Computed values

[HISS] L12 Rh3Ti: electronic DOS in a window of about ±0.4 eV centered on the Fermi energy = 0.533 states/eV per atom
[SevenNet-l3i5 (machine-learned potential)] D0a Ni3Nb: formation enthalpy = -0.31 eV atom⁻¹; vs observed: formation enthalpy -130 kJ/mol (give or take 0.049, by calorimetry)
[r²SCAN] La4Zn2O (space group I4/mmm): V/N = 27.0 Å3/atom
[r²SCAN] GaSr3Sb3 (space group P21/c, #14), cadmium substituting for gallium (site 1 of 2), site fraction 1/8: a-axis lattice constant = 11.80 Å, lattice parameter b = 14.61 Å, lattice constant c = 13.57 Å, average distance from the dopant site to its 4 nearest neighbors = 2.872 Å, relative change in volume per atom = 0.389 %